DFT results

tetragonal MnB (space group I4_1/amd, No. 141)
functional: DFT (r2SCAN)
V/N: 8.4 Å3/atom
observed: MnB (Pnma): volume 8.59 Å³/atom (300 K, diffraction)